Computed values

1. Mg2AsCl (R3m), +1.5% axial strain in the [0001] direction: PET-OMAD-S+D3(BJ) (machine-learned potential) (remark: doubtful: it relaxed to a cell whose proportions differ from the given one's by over 8%) V/N 24 Å³ per atom
2. Ti2HfBaO7 (Imma), 16 GPa: r2SCAN directional harmonic mean hole mass ⟨1/mh*⟩⁻¹ 0.758 m_0
3. Mo2S3Se, sheet, biaxial in-plane strain ε = +2%: HSE06@PBE (remark: doubtful) EA 4.1 eV
4. theta-Al2O3, -2% axial strain in the [001] direction: PET-OMAD-S (machine-learned potential) V/N 9 Å³ per atom; vs observed: unstrained Al2O3 (C2/m): volume 9.37 Å³/atom (diffraction)
5. Zr3SiO8 (P4/mmm): r2SCAN V/N 10 Å³ per atom
6. rock-salt ZrN (Fm-3m): RPBE V/N 12 Å³ per atom; vs observed: volume 11.99 Å³/atom (diffraction)
7. Ti4ZrN5 (R-3m): PET-OMat-S (machine-learned potential) G_Hill 148.2 GPa, polycrystalline Young's modulus (Hill) 374.4 GPa, single-crystal elastic constant C11 448.3 GPa, single-crystal elastic constant C12 157.0 GPa, single-crystal elastic constant C13 180.5 GPa, single-crystal elastic constant C33 433.8 GPa
8. NbTaAg2O6 (R3), +3.6% (0001) biaxial strain: HSE06@PBE computed minimum vertical band gap 3.635 eV